We ran r2SCAN meta-GGA on cubic TiLaO₃ and found that its ρ is 6.394 g/cc, its average nearest-neighbor distance ⟨d_NN⟩ is 2.131 angstrom, its a-axis lattice constant is 3.936 angstrom and its ⟨d_NN⟩ (La site, 12-fold coordination) is 2.783 angstrom. When it is measured, a = 3.92 Å (diffraction).

We ran r2SCAN meta-GGA on HfNiSi₂ (No. 63) and found that its ρ is 8.550 g/cc, its average nearest-neighbor distance ⟨d_NN⟩ is 2.343 angstrom, its a-axis lattice constant is 3.634 angstrom, its unit-cell edge length b is 16.57 angstrom, its c is 3.785 angstrom and its ⟨d_NN⟩ (Hf site, 14-fold coordination) is 2.944 angstrom.

When B2 PdCu (No. 221) is calculated with r2SCAN meta-GGA (remark: doubtful), the ρ is 10.66 g/cc.

When tin monocarbide (No. 160) is calculated with HSE06 hybrid DFT, the ρ is 6.833 g/cc, the average nearest-neighbor distance ⟨d_NN⟩ is 2.176 angstrom, the a-axis lattice constant is 3.554 angstrom, the c is 252.6 angstrom and the ⟨d_NN⟩ (Sn site, 4-fold coordination) is 2.177 angstrom.

When TaCoIr (No. 194) is calculated with r2SCAN meta-GGA, the ρ is 17.35 g/cc, the average nearest-neighbor distance ⟨d_NN⟩ is 2.517 angstrom, the a-axis lattice constant is 4.234 angstrom, the c is 5.327 angstrom and the ⟨d_NN⟩ (Ir site, 12-fold coordination) is 2.764 angstrom.

When Ti₇Rh₆ (No. 166) is calculated with r2SCAN meta-GGA, the ρ is 7.905 g/cc, the average nearest-neighbor distance ⟨d_NN⟩ is 2.542 angstrom, the a-axis lattice constant is 5.259 angstrom, the c is 25.07 angstrom and the first-shell ⟨d⟩ at the Ti site is 2.910 angstrom.

We ran r²SCAN+rVV10 on ZrPt₃SSe₇ (No. 8) and found that its ρ is 7.780 g/cc, its average nearest-neighbor distance ⟨d_NN⟩ is 2.505 angstrom, its a-axis lattice constant is 23.81 angstrom, its unit-cell edge length b is 3.710 angstrom, its c is 6.305 angstrom and its interaxial angle β in the conventional cell is 104.8 °.

When C6H8Al2O4 (P-1) is calculated with rVV10, the ρ is 1.675 g/cc, the average nearest-neighbor distance ⟨d_NN⟩ is 1.156 angstrom, the a-axis lattice constant is 4.991 angstrom, the unit-cell edge length b is 5.058 angstrom, the c is 8.246 angstrom and the ⟨d_NN⟩ (Al site, 3-fold coordination) is 1.824 angstrom.